Computed values

- Ta2NbC2N in Cm: HSE06 volume per atom 11 Å³ per atom
- CuC2N3 in Cmcm, -1% biaxial strain in the (001) plane: rVV10 (remark: doubtful: two programs disagree under rVV10) lowest zone-center optical phonon frequency (negative if imaginary) 10.29 cm^-1
- monoclinic B4 Fe1 Mn2 Re1 in Pm: PET-OMat-S (machine-learned potential) bulk modulus K 254 GPa
- monoclinic Ta3 W2 in C2/m: PBEsol bulk modulus K 250 GPa [experimental value: Ta0.6W0.4 (alloy, Im-3m): bulk modulus 237.9 GPa (298 K, ultrasonic pulse superposition)]
- CaF2-type CoSi2, -2% uniaxial strain along [111]: PBEsol basal-plane resistivity due to electron-phonon scattering at 300 K 9.120 uOhm cm, phonon contribution to the c-axis resistivity at 300 K 8.979 uOhm cm, electron-phonon coupling strength λ 0.383, electronic MFP λe (T = 300 K) 10.80 nm [experimental value: unstrained CoSi2 (Fm-3m): resistivity 15 μΩ cm (single crystal, 298 K, high residual resistivity from defects)]
- trigonal Co5 Ni1 Pt3 in P31m: HSE06 volume per atom 13 Å³ per atom
- tetragonal Sn2 Zn1 Zr1 in P4/mmm, at 1.5 GPa: PBEsol lowest zone-center optical phonon frequency (negative if imaginary) 76.08 cm^-1
- tetragonal P1 Pd1 Sr1 in I41md: r2SCAN E_form -1.1 eV/atom
- trigonal Mg1 Se3 Te1 Zn3 in P3m1: evGW0@r²SCAN calculated minimum direct band gap 1.985 eV
- CdSnPAs in I212121, -2% biaxial strain in the (100) plane: PBEsol (remark: without LO-TO splitting) highest phonon wavenumber at q = 0 (without LO–TO splitting) 325 cm^-1
- MgCd4O5 in I-4, -2.25% uniaxial strain along [001]: HSE06 (remark: without LO-TO splitting) highest phonon wavenumber at q = 0 (without LO–TO splitting) 509 cm^-1
- triclinic H2 Se1 Te1 Tl2 in P-1: PBEsol+D3(BJ) (remark: doubtful: it includes the strain energy of another functional's geometry) E_form 0.0 eV/atom
- orthorhombic Ca1 Mg1 P2 Sr1 in Cmc21: PBEsol (remark: doubtful) low-frequency dielectric constant 16
- orthorhombic Al3 In3 Y2 in Pmmm: HSE06 volume per atom 22 Å³ per atom
- monoclinic Cd3 Hg1 S1 Te3 in Pm, at 6 GPa: Stillinger-Weber (force field) (remark: without LO-TO splitting) highest phonon wavenumber at q = 0 (without LO–TO splitting) 373 cm^-1
- orthorhombic Br5 Fr1 K4 in Immm: PBEsol0 calculated E_gap 5.8 eV